## AlB₃C₃ (space group Pnma, No. 62)
HSE06 results
calculated band gap: 1.9 eV

## Ba₃P₂F₄ (space group C222₁, No. 20)
r2SCAN results
calculated band gap: 0.7 eV

## NbIn5 (space group Cmcm), no spin
r2SCAN results
calculated band gap: 0.0 eV

## Ca₄SiO₂ (space group Amm2, No. 38)
r2SCAN results
calculated band gap: 0.6 eV

## Ta₂O₃ (space group R3̄, No. 148)
r2SCAN results
calculated band gap: 0.6 eV

## AgSbS2 (space group C2/c)
HSE06 results
calculated band gap: 1.1 eV
observed: AgSbS2 (miargyrite, monoclinic, Cc): band gap 1.72 eV (powder, diffuse reflectance spectroscopy)

## LiFeRh4Ga6 (space group C2/m)
r2SCAN results
calculated band gap: 0.0 eV

## MnFeIr (space group Imm2, No. 44)
r2SCAN results
calculated band gap: 0.0 eV

## PtSiO₄ (space group I4₁md, No. 109)
HSE06 results
calculated band gap: 3.1 eV

## GeTe (germanium telluride) (space group R3̄m, No. 166), ISPIN = 1
r2SCAN+rVV10 results
calculated band gap: 0.0 eV
observed: GeTe (amorphous): optical gap 0.7 eV (298 K, Tauc gap)

## La2NiSnO6 (space group P21/c)
HSE06 results
calculated band gap: 4.8 eV

## AlNbO₃ (space group P6̄m2, No. 187)
r2SCAN results
calculated band gap: 1.4 eV

## VAsO₅ (vanadyl arsenate) (space group P1, No. 1)
r2SCAN results
calculated band gap: 3.2 eV

## Fe3CoRuAl5 (space group Pm)
r2SCAN results
calculated band gap: 0.0 eV

## TiRuS₃ (space group C2/m, No. 12)
r2SCAN+rVV10 results
calculated band gap: 0.0 eV

## Cr₃O₅ (space group C2/c, No. 15)
HSE06 results
calculated band gap: 1.4 eV

## LiAlH₄ (lithium aluminum hydride) (space group Pnc2, No. 30)
r2SCAN results
calculated band gap: 4.1 eV

## AuPO₃ (space group Pnna, No. 52)
HSE06 results
calculated band gap: 3.0 eV

## Mn₄Al₃Si₅ (space group C2, No. 5)
r2SCAN results
calculated band gap: 0.2 eV

## Tl₂CaO₄ (space group Cmcm, No. 63)
r2SCAN results
calculated band gap: 0.4 eV

## TaNF2 (space group Pmc21)
r2SCAN+rVV10 results
calculated band gap: 1.2 eV

## Ni6Ga3GeAs2 (space group Pmn21)
r2SCAN results
calculated band gap: 0.0 eV

## LaNi₂NO₅ (space group P1̄, No. 2)
r2SCAN+U results
calculated band gap: 0.0 eV

## InBH4 (space group Cmcm)
r2SCAN results
calculated band gap: 2.8 eV

## NbMoSn₂ (space group C2/m, No. 12)
r2SCAN results
calculated band gap: 0.0 eV

## Mo₃O₅ (space group P1̄, No. 2)
r2SCAN+U results
calculated band gap: 1.2 eV

## AlSiSe₃ (space group P3̄1m, No. 162)
HSE06 results
calculated band gap: 2.5 eV

## BeSiP2 (space group I-42d)
HSE06 results
calculated band gap: 1.9 eV

## Zn₈Se₇S (space group F4̄3m, No. 216)
HSE06 results
calculated band gap: 2.4 eV

## AgBe₂InTe₄ (space group I4̄, No. 82)
HSE06 results
calculated band gap: 1.6 eV

## AgAlTi₂O₆ (space group P2₁/m, No. 11)
r2SCAN results
calculated band gap: 2.4 eV

## K3Mg4Ga4(NO)F24·H2O (space group P1)
HSE06 results
calculated band gap: 3.3 eV